Task: estimate the PBE result for the (001) surface of TiO2 (space group Pnma) (13.5 Å film).
Answer: IP 6.59 eV
Measurements on TiO2 (P42/mnm) find an ionisation energy of 7.57 eV (single crystal, (001) face, UPS work function plus XPS valence-band edge).

Task: estimate the WC result for a (100)-cut slab of hafnium oxide (with a thickness of about 12 Å).
Answer: IP 7.78 eV

Q: What does PBE+D3(BJ) give for zinc-blende gallium arsenide(110) surface (space group #216) (18.3 Å thick film)?
A: The IP is 4.88 eV.
Experimentally, it has an ionisation energy of 5.47 eV (single crystal, (110) face, cleaved surface, photoelectric yield spectra).

Task: estimate the PBE result for delafossite copper indium oxide(112̄0) surface (10.1 Å thick film).
Answer: IP 4.62 eV

Task: estimate the PBE result for tetragonal silica(110) surface (space group #82) (18.8 Å thick film).
Answer: IP 8.12 eV
Experimentally, SiO2 (amorphous) has an ionisation energy of 9.4 eV.

Q: What does HSE06@PBE give for beta-silicon nitride(0001) surface (4.4 Å thick film)?
A: The IP is 6.75 eV.

Task: estimate the r2SCAN+D3(BJ) result for a 2D sheet of rhombohedral Al₂TeSe (space group #160) (4-layer-thick film) (remark: doubtful).
Answer: IP 5.49 eV

Task: estimate the HSE06@PBE result for trigonal MgZnO₂(112̄0) surface (space group #156) (9.8 Å thick film).
Answer: IP 7.17 eV

Q: What does PBEsol+D3(BJ) give for rhombohedral MgZn₄S₅(112̄0) surface (space group #160) (5.7 Å thick film)?
A: The IP is 5.99 eV.

Q: What does PBEsol give for tetragonal zirconium titanate(100) surface (space group #119) (9.7 Å thick film)?
A: The IP is 6.42 eV.

Task: estimate the r2SCAN result for monoclinic InGaAlN₃(001) surface (space group #4) (14.7 Å thick film).
Answer: IP 6.35 eV

Task: estimate the HSE03 result for the (010) surface of TiGeO4 (space group Cmmm) (16.3 Å film).
Answer: IP 8.58 eV

Task: estimate the r2SCAN result for the (110) surface of rutile MgF2 (space group P42/mnm) (13.1 Å film).
Answer: IP 9.39 eV

Task: estimate the PBE result for the (11-20) surface of Ga2AlP3 (space group P3m1) (7.8 Å film).
Answer: IP 5.51 eV

Q: What does r2SCAN give for tetragonal Ca₄Bi₂O(100) surface (space group #139) (4.7 Å thick film)?
A: The IP is 3.35 eV.

Task: estimate the HSE06@PBE result for monoclinic Al₂PSb(010) surface (space group #8) (10.4 Å thick film).
Answer: IP 5.57 eV

Task: estimate the LDA result for a 2D sheet of monoclinic SnGeSe₄ (space group #10) (1 layer thick).
Answer: IP 5.94 eV

Task: estimate the PBE+D4 result for cuprite-type silver oxide(111) surface (8.1 Å thick film).
Answer: IP 5.12 eV

Task: estimate the HSE06 result for the (11-20) surface of TiSiC2 (space group P63mc) (8.0 Å film).
Answer: IP 4.73 eV

Q: What does PBEsol give for cubic gallium nitride(110) surface (11.1 Å thick film)?
A: The IP is 5.82 eV.
Experiment gives GaN (P63mc) an ionisation energy of 7.5 eV (p-type; sum of electron affinity and band gap).

Task: estimate the PBEsol result for monoclinic NaLiV₂O₆(001) surface (space group #15) (10.7 Å thick film).
Answer: IP 7.44 eV

Q: What does revPBE+D3(BJ) give for NaCl-type strontium sulfide(110) surface (16.9 Å thick film)?
A: The IP is 3.96 eV.

Q: What does vdW-DF-cx give for a 2D sheet of hexagonal boron nitride (space group #187) (2-layer-thick film) (remark: doubtful)?
A: The IP is 5.98 eV.

Task: estimate the PBEsol result for monoclinic lithium metatitanate(010) surface (space group #15) (12.8 Å thick film).
Answer: IP 6.43 eV

Task: estimate the PBE result for rhombohedral BiAlO₃(112̄0) surface (space group #161) (10.8 Å thick film).
Answer: IP 5.72 eV

Q: What does AM05 give for tetragonal Pb₃SeTe₂(110) surface (space group #139) (12.7 Å thick film)?
A: The IP is 4.53 eV.

Q: What does HSE06@PBE give for the (11-20) surface of wurtzite GaP (space group P63mc) (9.6 Å film)?
A: The IP is 5.90 eV.
Measurements on GaP (F-43m) find an ionisation energy of 6.01 eV.

Q: What does r2SCAN+D3(BJ)-ATM give for monoclinic hafnium titanate(100) surface (space group #12) (6.1 Å thick film)?
A: The IP is 5.86 eV.

Q: What does r2SCAN+rVV10 give for a 2D sheet of rhombohedral BiSbSeTe₂ (space group #160) (2-layer-thick film) (remark: doubtful)?
A: The IP is 5.61 eV.

Q: What does PBE give for the (100) surface of CrCS (space group Pmn21) (4.3 Å film) (remark: doubtful)?
A: The IP is 5.08 eV.

Task: estimate the HSE06@PBE result for the (10-11) surface of Li2SnN2 (space group P-3m1) (7.5 Å film).
Answer: IP 3.88 eV

Task: estimate the PBEsol result for orthorhombic ScAlN₂(010) surface (space group #59) (4.4 Å thick film).
Answer: IP 3.92 eV